First-principles data

Within PET-OMat-S (machine-learned potential), Ti4AlN3 (P63/mmc) is found to have a V/N of 11.4 Å^3/atom. Experimentally, it has a volume of 11.33 Å³/atom (diffraction).
AlBNP (P-6m2) (-4.5% strain along [11-20], no Poisson relaxation) was studied in PET-MAD-S 1.6+D3(BJ) (machine-learned potential), where its E<sub>strain</sub> equals 44.59 meV per atom and its stress along the uniaxial loading direction (positive for tension) equals -23.10 GPa.
ordered Zn<sub>0.5</sub>Hg<sub>0.5</sub>S (P3m1) (at the lattice parameters of CdHgS<sub>2</sub>) was studied in DFT (PBE) (remark: without LO-TO splitting), where its highest phonon wavenumber at q = 0 (without LO–TO splitting) equals 258 cm⁻¹.
Within PET-OMAD-S+D3(BJ) (machine-learned potential), Mg<sub>3</sub>PAs (Cmme) (-2% isotropic strain within the (100) plane) is found to have a V/N of 20.9 Å^3/atom.
dicalcium germanide (P6<sub>3</sub>/mmc) was studied in MACE-MPA-0 (machine-learned potential), where its ΔE<sub>f</sub> equals -0.58 eV atom⁻¹.
Within PET-OMAD-S (machine-learned potential), PbTaSr<sub>2</sub>O<sub>6</sub> (P4/mmm) (under 5 GPa pressure) is found to have a V/N of 14.4 Å^3/atom.
NiFeRuSi<sub>6</sub> (Imm2) was studied in RPBE, where its V/N equals 14.0 Å^3/atom.
CoAg2Al (P3m1) was studied in PW91, where its calculated energy band gap equals 0.00 eV.
MoVN<sub>2</sub> (P3m1) (ordered P3m1 structure with 19% unlike-atom pairs) was studied in PET-MAD-S 1.6 (machine-learned potential), where its relative energy taking the P3m1 atomic ordering with 12% unlike-species pairs as zero equals -6.841 meV per atom.
Within WC, chalcopyrite copper indium diselenide is found to have a V/N of 24.8 Å^3/atom. Experimentally, CuInSe2 (I-42d) has a volume of 24.29 Å³/atom (diffraction).
Within vdW-DF-cx, CuO (P42/mmc) (at 4 GPa) is found to have a D(E) averaged from about 0.2 eV below to about 0.2 eV above E<sub>F</sub> of 0.567 states/eV per atom and an avg. Fermi velocity v<sub>F</sub> of 2.915 10⁵ m/s.
Within DFT (r2SCAN), Sr<sub>2</sub>TlAsCl<sub>2</sub> (P-6m2) is found to have a ΔE<sub>f</sub> of -1.60 eV atom⁻¹.
Within PET-OMat-S (machine-learned potential), AlGaCo<sub>8</sub>Y<sub>2</sub> (Cmmm) (remark: without LO-TO splitting) is found to have a highest phonon wavenumber at q = 0 (without LO–TO splitting) of 374 cm⁻¹.
InPt<sub>6</sub>Sb (P4/mmm) was studied in DFT (PBE), where its V/N equals 16.8 Å^3/atom.
CuAu-ordered In<sub>0.5</sub>Ga<sub>0.5</sub>Sb was studied in r2SCANh, where its calculated E<sub>g</sub> (direct) equals 0.535 eV. Experiment gives In0.5Ga0.5Sb (alloy, F-43m) a band gap of 0.34 eV.
Within HSE06@PBE, InGa5N6 (Cm) (on the lattice of InAl5N6) is found to have a calculated E<sub>g</sub> (direct) of 2.980 eV.
GeNbAsO6 (P312) was studied in DFT (PBE) (remark: without LO-TO splitting), where its highest phonon wavenumber at q = 0 (without LO–TO splitting) equals 698 cm⁻¹.
Within DFT (PBE), Ag<sub>2</sub>YTm (Fm-3m) (-0.75% isotropic strain within the (111) plane) is found to have a lattice parameter along the a axis of 7.273 Å, a mass density of 8.176 g cm⁻³, an average nearest-neighbor distance ⟨d<sub>NN</sub>⟩ of 3.140 Å, a smallest first-neighbour distance of yttrium of 3.140 Å, a longest Y bond length in the first coordination shell of 3.178 Å and an ε<sub>⊥</sub> (normal to the (111) plane) of 0.633 %.
Within r2SCAN+D3(BJ), Sc<sub>3</sub>B<sub>5</sub>N<sub>8</sub> (P3m1) is found to have a ΔE<sub>f</sub> of -0.51 eV atom⁻¹.
Within PBEsol+D3, Ga<sub>3</sub>BAs<sub>4</sub> (P-43m) is found to have a polycrystalline Poisson's ratio ν (Hill average) of 0.240, an estimated Vickers hardness (empirical correlation) of 7.794 GPa, an aggregate compressional wave velocity V<sub>P</sub> of 5.308 km/s, a S-wave velocity of the polycrystalline material of 3.103 km/s and a Θ<sub>D</sub> (elastic) of 376.7 K.
Within SevenNet-l3i5 (machine-learned potential), RbNb4O5F (P4/mmm) is found to have a modulus of rigidity (Hill average) of 73.54 GPa, a polycrystalline Young's modulus (Hill) of 188.0 GPa, an elastic stiffness constant C<sub>11</sub> of 377.9 GPa, an elastic stiffness constant C<sub>12</sub> of 75.37 GPa, an elastic stiffness constant C<sub>13</sub> of 60.28 GPa and an elastic stiffness constant C<sub>33</sub> of 191.1 GPa.
Within DFT (PBE), cubic perovskite NbBaO<sub>3</sub> (Pm-3m) is found to have a V/N of 14.1 Å^3/atom. When it is measured, the volume is 13.18 Å³/atom (diffraction).
ZnGe<sub>2</sub>O<sub>5</sub> (Cmcm) was studied in DFT (PBEsol), where its conduction-band effective mass equals 0.24 m0.
Within HSE06@PBE, MgTaNbO6 (P-421m) (-0.8% uniaxial strain along [001]) is found to have a calculated E<sub>g</sub> (direct) of 4.362 eV.
Within DFT (PBEsol), Pb<sub>2</sub>Ni<sub>3</sub>Se<sub>2</sub> shandite is found to have a lattice parameter along the a axis of 5.573 Å, a lattice constant c of 14.23 Å, a mass density of 9.743 g cm⁻³, an average nearest-neighbor distance ⟨d<sub>NN</sub>⟩ of 2.438 Å, a smallest first-neighbour distance of nickel of 2.283 Å and a longest Ni bond length in the first coordination shell of 2.283 Å. As measured, it has a = 5.617, c = 14.286 Å.
Within PBE+D3, zinc selenide (P6<sub>3</sub>mc) is found to have a V/N of 22.9 Å^3/atom. As measured, ZnSe (F-43m) has a volume of 22.55 Å³/atom (diffraction).
A nanosheet of germanium monosulfide (+1% in-plane biaxial strain) was studied in DFT (r2SCAN), where its ionization energy equals 5.39 eV.
CuPtLi (Imma) was studied in DFT (PBEsol) (remark: without LO-TO splitting), where its highest phonon wavenumber at q = 0 (without LO–TO splitting) equals 350 cm⁻¹.
TiTaW2N4 (P3m1) was studied in RPBE, where its calculated energy band gap equals 0.00 eV.
AlB<sub>3</sub>N<sub>4</sub> (Imm2) (under 3 GPa pressure) was studied in GFN1-xTB (tight binding), where its V/N equals 9.9 Å^3/atom.
LaLuAl2O6 (P4/mmm) (at 2 GPa) was studied in DFT (PBE), where its lattice parameter along the a axis equals 5.286 Å, its lattice constant c equals 3.720 Å, its mass density equals 7.408 g cm⁻³, its average nearest-neighbor distance ⟨d<sub>NN</sub>⟩ equals 2.016 Å, its smallest first-neighbour distance of lanthanum equals 2.643 Å and its longest La bond length in the first coordination shell equals 2.672 Å.
Within DFT (PBEsol), Zr4Sn2CN (P-3m1) is found to have a ΔE<sub>f</sub> of -1.10 eV atom⁻¹.